DFT results

Cs<sub>3</sub>Cu<sub>2</sub>I<sub>5</sub> in Pnma / hybrid DFT (HSE06) / computed minimum direct energy gap: 3.86 eV / computed band-gap energy (incl. SOC): 3.68 eV / computed spin-orbit-corrected direct band-gap energy: 3.68 eV; vs experiment: optical gap = 4.1 eV (300 K, lowest peak of the photoluminescence excitation spectrum), band gap = 3.8 eV (single crystal)
NaRbTe in P4/nmm / r2SCAN+rVV10 / computed minimum direct energy gap: 2.56 eV / computed band-gap energy (incl. SOC): 2.30 eV
wurtz-stannite Ag<sub>2</sub>CdS<sub>4</sub>Si / GW (G0W0@r2SCAN) / computed minimum direct energy gap: 2.38 eV / quasiparticle residue at the top of the valence band: 0.77 / quasiparticle weight at the conduction band minimum: 0.81 / computed band-gap energy (incl. SOC): 2.37 eV / computed spin-orbit-corrected direct band-gap energy: 2.37 eV; vs experiment: band gap = 2.56 eV (powder, diffuse reflectance)
HfIn<sub>2</sub>O<sub>5</sub> in Pnma / DFT (r2SCAN) / computed minimum direct energy gap: 2.27 eV / computed band-gap energy (incl. SOC): 2.20 eV
KPr(SeO4)2 in P21/c / hybrid DFT (HSE06) (remark: 4f levels left out) / computed minimum direct energy gap: 5.88 eV
AcO<sub>8</sub>Pd<sub>6</sub>Rb in Pm-3 / hybrid DFT (HSE06) / computed minimum direct energy gap: 0.36 eV / computed band-gap energy (incl. SOC): 0.29 eV / computed spin-orbit-corrected direct band-gap energy: 0.29 eV
C<sub>13</sub>H<sub>15</sub>O<sub>4</sub>P in P2<sub>1</sub> / r2SCAN+rVV10 / computed minimum direct energy gap: 3.16 eV
Ra<sub>2</sub>S<sub>4</sub>U in Pbam / hybrid DFT (HSE06) / computed minimum direct energy gap: 2.60 eV
Rb<sub>2</sub>S<sub>6</sub>Tb<sub>2</sub>Zr in C2/m / r2SCAN+rVV10 (remark: 4f levels left out) / computed minimum direct energy gap: 2.49 eV
Cl<sub>6</sub>Cs<sub>2</sub>GeHg in Fm-3m / hybrid DFT (HSE06) / computed minimum direct energy gap: 2.27 eV / computed band-gap energy (incl. SOC): 1.25 eV / computed spin-orbit-corrected direct band-gap energy: 2.27 eV
CsHfNaO<sub>3</sub> in Cmcm / hybrid DFT (HSE06) / computed minimum direct energy gap: 5.55 eV / computed band-gap energy (incl. SOC): 5.41 eV / computed spin-orbit-corrected direct band-gap energy: 5.55 eV
Ba<sub>2</sub>Cu<sub>2</sub>S<sub>5</sub>Zr in C2/m / hybrid DFT (HSE06) / computed minimum direct energy gap: 1.18 eV / computed band-gap energy (incl. SOC): 0.96 eV
GePS in Pnna / r2SCAN+rVV10 / computed minimum direct energy gap: 2.10 eV
C11H16Cl4 in P21 / hybrid DFT (HSE06) / computed minimum direct energy gap: 4.79 eV / computed band-gap energy (incl. SOC): 4.78 eV
AlBaSe<sub>4</sub>Y in P2<sub>1</sub>/m / hybrid DFT (HSE06) / computed minimum direct energy gap: 2.42 eV / computed band-gap energy (incl. SOC): 2.14 eV
K<sub>3</sub>MoO<sub>6</sub>Sc<sub>2</sub> in C2/m / hybrid DFT (HSE06) / computed minimum direct energy gap: 2.93 eV
Cl<sub>2</sub>I<sub>4</sub>NpRb<sub>2</sub> in C2/m / hybrid DFT (HSE06) / computed minimum direct energy gap: 2.33 eV
C<sub>20</sub>H<sub>24</sub>CoN<sub>14</sub>O<sub>4</sub> in P-1 / r2SCAN+rVV10 / computed minimum direct energy gap: 1.83 eV
C<sub>32</sub>H<sub>28</sub>N<sub>4</sub>NiO<sub>8</sub> in P-1 / r2SCAN+rVV10 / computed minimum direct energy gap: 2.16 eV
Ca<sub>2</sub>Cl<sub>9</sub>Rb<sub>3</sub>Sr in P-3m1 / r2SCAN+rVV10 / computed minimum direct energy gap: 5.65 eV
Br<sub>8</sub>Cs<sub>3</sub>CuTl<sub>3</sub> in C2/m / hybrid DFT (HSE06) / computed minimum direct energy gap: 1.48 eV / computed band-gap energy (incl. SOC): 1.45 eV
Ce(NH3)3Cl3 in P-1 / hybrid DFT (HSE06) / computed minimum direct energy gap: 4.77 eV
Cl<sub>18</sub>In<sub>2</sub>Nb<sub>6</sub>V in R-3 / hybrid DFT (HSE06) / computed minimum direct energy gap: 1.23 eV
Ag<sub>2</sub>GaInSe<sub>2</sub>Te<sub>2</sub> in C2 / hybrid DFT (HSE06) / computed minimum direct energy gap: 1.15 eV / computed band-gap energy (incl. SOC): 0.96 eV / computed spin-orbit-corrected direct band-gap energy: 0.96 eV
AuSnTe<sub>3</sub>Y in Cmcm / hybrid DFT (HSE06) / computed minimum direct energy gap: 1.18 eV / computed band-gap energy (incl. SOC): 0.16 eV / computed spin-orbit-corrected direct band-gap energy: 1.08 eV
Mg<sub>3</sub>Nb<sub>2</sub>O<sub>8</sub> in C2/m / hybrid DFT (HSE06) / computed minimum direct energy gap: 6.08 eV / computed band-gap energy (incl. SOC): 5.93 eV
CaSiSr in P4/nmm / hybrid DFT (HSE06) / computed minimum direct energy gap: 0.94 eV / computed band-gap energy (incl. SOC): 0.85 eV
NaCrV2O7 in C2 / hybrid DFT (HSE06) / computed minimum direct energy gap: 3.52 eV
Cl<sub>3</sub>NdTb in C2/m / hybrid DFT (HSE06) (remark: 4f levels left out) / computed minimum direct energy gap: 1.20 eV
Co4InO8 in C2/m / hybrid DFT (HSE06) / computed minimum direct energy gap: 2.23 eV
Cs2CuSbBr6 in Fm-3m / hybrid DFT (HSE06) / computed minimum direct energy gap: 2.40 eV / computed band-gap energy (incl. SOC): 1.10 eV / computed spin-orbit-corrected direct band-gap energy: 2.35 eV
CmBr4 in P-1 / hybrid DFT (HSE06) / computed minimum direct energy gap: 3.18 eV / computed band-gap energy (incl. SOC): 3.07 eV